Calculated properties

In experiments on RbCl (Fm-3m), the electron mass is 1.04 m_e (rock salt, polaron mass). We ran r²SCAN on B1 RbCl and found that its electron effective mass m* is 0.43 m_0.
Measurements on HfB2 (P6/mmm) find a volume of 9.90 Å³/atom (diffraction). We ran PET-OMAD-S (machine-learned potential) on hexagonal HfB$_{2}$ and found that its volume per atom is 9.8 Å^3/atom.
Experimentally, BaS (Fm-3m) at ambient pressure has a volume of 32.58 Å³/atom (diffraction). When rocksalt BaS (No. 225) (at 1 GPa) is calculated with LDA, the volume per atom is 30.4 Å^3/atom.
When KO3Br (R3m) (+1.2% biaxial strain in the (0001) plane) is calculated with LDA, the electron effective mass m* is 0.54 m_0.
Experimentally, unstrained BN (zinc blende, F-43m) has a highest zone-centre phonon of 1055 cm⁻¹ (UV Raman). We ran GGA-PBEsol on c-BN (-3% biaxial strain in the (110) plane) (remark: without LO-TO splitting) and found that its highest optical phonon frequency at Γ is 1159 cm^-1.
We ran GGA-PBEsol on TiPbO$_{3}$ (No. 99) (at 8 GPa) and found that its volume change is -6.966 %.
When alpha-GeTe (No. 160) (-0.8% biaxial strain in the (0001) plane) is calculated with HSE06@PBE, the computed smallest valence-to-conduction band gap at the same k-point is 1.055 eV.
We ran GGA-PBEsol on Ca$_{2}$TeSe (No. 123) and found that its theoretical density is 4.201 g/cm^3, its mean nearest-neighbour (NN) spacing is 3.048 Å, its mean nearest-neighbour (NN) distance of selenium for a coordination number of 6 is 3.049 Å and its mean nearest-neighbour (NN) distance of tellurium for a coordination number of 6 is 3.049 Å.
When YTlTe2 (R-3m) is calculated with WC, the volume per atom is 33.3 Å^3/atom.
Measurements on Ni3Sn2S2 (R-3m) at ambient pressure find a resistivity of 40 μΩ cm (polycrystal, 98% dense, 300 K, Linseis LSR3-800). We ran GGA-PBEsol on shandite-type Ni3Sn2S2 (R-3m) (at 2.5 GPa) and found that its ρ$_{ph}$(300 K) in the ab plane is 29.95 uOhm cm, its ρ$_{c}$ (phonon-limited, 300 K) is 67.67 uOhm cm, its total EPC strength λ is 0.371 and its 300 K electron mean free path is 6.231 nm.
When Zn2SSe (P3m1) (-1.5% biaxial strain in the (0001) plane) is calculated with GGA-PBEsol, the bulk modulus is 78 GPa.
When SnSiO4 (I-4) is calculated with HSE06@PBE, the computed smallest valence-to-conduction band gap at the same k-point is 5.401 eV.
We ran r²SCAN on VTaC$_{2}$ (No. 187) (on the lattice of TaNbC2) and found that its computed band gap is 0.00 eV.
When CuAu-I AlGaAs$_{2}$ (-3.6% uniaxial strain along [001]) is calculated with GGA-PBEsol, the cell length a is 4.059 Å, the unit-cell parameter c is 5.459 Å, the theoretical density is 4.551 g/cm^3, the mean nearest-neighbour (NN) spacing is 2.444 Å, the shortest As–neighbor distance in the first coordination shell is 2.443 Å and the longest As bond length in the first coordination shell is 2.449 Å.
When NbWCo6 (P-6m2) is calculated with r²SCAN, the C$_{33}$ is 538.0 GPa, the C$_{44}$ is 128.0 GPa, the VRH Poisson's ratio is 0.283, the longitudinal sound speed in the polycrystalline material is 6.464 km/s, the isotropic aggregate V$_{S}$ is 3.556 km/s and the θ$_{D}$^el is 524.0 K.
We ran GGA-PBEsol on HfNiSi (F-43m) (remark: doubtful) and found that its relative permittivity ε$_{r}$ (electronic contribution, averaged over directions) is 19.63, its lattice thermal conductivity (κ$_{xx}$ + κ$_{yy}$ + κ$_{zz}$)/3 at 300 K is 32.02 W/(m K), its mean phonon thermal conductivity κ$_{ph}$ at 300 K, excluding phonon-isotope scattering is 32.53 W/(m K) and its n$_{avg}$ (long-wavelength limit, mean over directions) is 4.431.